Calculated properties

Formula & Symmetry & System & experimental value & Functional & Remark & Result \\
\hline
rocksalt VC & - & (001) biaxial strain, ε = -1.6% & - & DFT (PBEsol) & - & mean density of states in a window of roughly ±0.2 eV centred on E$_{F}$ 0.531 states/eV per atom; average electron speed at the Fermi level 4.874 10⁵ m/s; strain energy E$_{s}$ 12.46 meV/atom; mean biaxial stress (tension positive) -13.62 GPa \\
orthorhombic Li$_{2}$ScTa intermetallic & Pmm2, no. 25 & uniaxial strain ∥ [100]: +0.75% & - & DFT (PBEsol) & doubtful: the average over energy may be far from the value at the Fermi level itself, and can even change the other way & mean density of states in a window of roughly ±0.2 eV centred on E$_{F}$ 0.803 states/eV per atom \\
trigonal hafnium tantalum niobium nitride (HfTaNb$_{2}$N$_{4}$) & P3m1, no. 156 & in the TiTaNb$_{2}$N$_{4}$ lattice & - & DFT (r2SCAN) & - & mean density of states in a window of roughly ±0.2 eV centred on E$_{F}$ 0.227 states/eV per atom \\
trigonal TaSnS$_{3}$Se & P3m1, no. 156 & - & - & DFT-LDA & - & mean density of states in a window of roughly ±0.2 eV centred on E$_{F}$ 0.461 states/eV per atom \\
Ba2SnPbO6 & P4/mmm & - & - & DFT (PBE) & doubtful & mean density of states in a window of roughly ±0.2 eV centred on E$_{F}$ 0.050 states/eV per atom \\
hexagonal lanthanum gold tin arsenide (La$_{2}$Au$_{2}$SnAs) & P$\bar{6}$m2, no. 187 & (0001) biaxial strain, ε = -2% & - & DFT (PBEsol) & - & mean density of states in a window of roughly ±0.2 eV centred on E$_{F}$ 0.922 states/eV per atom \\
cubic TiAg intermetallic & Pm$\bar{3}$m, no. 221 & - & - & DFT-LDA & - & mean density of states in a window of roughly ±0.2 eV centred on E$_{F}$ 1.504 states/eV per atom; average electron speed at the Fermi level 2.264 10⁵ m/s; spin polarization around the Fermi energy 1.71 %; maximum spin magnetic moment on a single atom 0.519 μB \\
tetragonal hafnium molybdenum ruthenium nitride (HfMoRu$_{2}$N$_{2}$) & P4mm, no. 99 & - & - & DFT (PBE) & - & mean density of states in a window of roughly ±0.2 eV centred on E$_{F}$ 0.805 states/eV per atom \\
orthorhombic PtAgCuAl intermetallic & Pmmm, no. 47 & uniaxial strain ∥ [010]: +1.6% & - & optB88-vdW & - & mean density of states in a window of roughly ±0.2 eV centred on E$_{F}$ 0.364 states/eV per atom; average electron speed at the Fermi level 7.396 10⁵ m/s; strain energy E$_{s}$ 0.698 meV/atom; uniaxial stress (tension positive) 0.907 GPa \\
fct PtFe & - & - & ordered moment = 2.8 μB (for Fe, by neutron diffraction, on a bulk sample) & r2SCAN+rVV10 & - & mean density of states in a window of roughly ±0.2 eV centred on E$_{F}$ 0.608 states/eV per atom; average electron speed at the Fermi level 5.512 10⁵ m/s; spin polarization around the Fermi energy -54.81 %; maximum spin magnetic moment on a single atom 3.249 μB \\
tetragonal Mg$_{3}$Ag$_{2}$P$_{2}$S & P4/mmm, no. 123 & - & - & DFT (PBEsol) & - & mean density of states in a window of roughly ±0.2 eV centred on E$_{F}$ 0.375 states/eV per atom \\
trigonal InGaNSb & P3m1, no. 156 & (0001)-plane biaxial strain: +1%, cell clamped out of plane & - & DFT (r2SCAN) & - & mean density of states in a window of roughly ±0.2 eV centred on E$_{F}$ 0.188 states/eV per atom \\
hexagonal MoNi$_{2}$Cu intermetallic & P$\bar{6}$m2, no. 187 & - & - & DFT (r2SCAN) & - & mean density of states in a window of roughly ±0.2 eV centred on E$_{F}$ 0.918 states/eV per atom; average electron speed at the Fermi level 3.517 10⁵ m/s \\
cubic scandium gallium carbide (Sc$_{3}$GaC) & Pm$\bar{3}$m, no. 221 & - & - & DFT (PBE) & doubtful & mean density of states in a window of roughly ±0.2 eV centred on E$_{F}$ 0.162 states/eV per atom \\
B2 AuMg & Pm-3m & +1.2% uniaxial strain along [001] & - & revPBE+D3(BJ) & - & mean density of states in a window of roughly ±0.2 eV centred on E$_{F}$ 0.275 states/eV per atom; average electron speed at the Fermi level 13.47 10⁵ m/s; strain energy E$_{s}$ 0.050 meV/atom; uniaxial stress (tension positive) 0.376 GPa \\
tetragonal ordered Mg$_{0.5}$Cd$_{0.5}$CuO$_{2}$ & P4mm, no. 99 & - & - & SCAN & - & mean density of states in a window of roughly ±0.2 eV centred on E$_{F}$ 0.226 states/eV per atom \\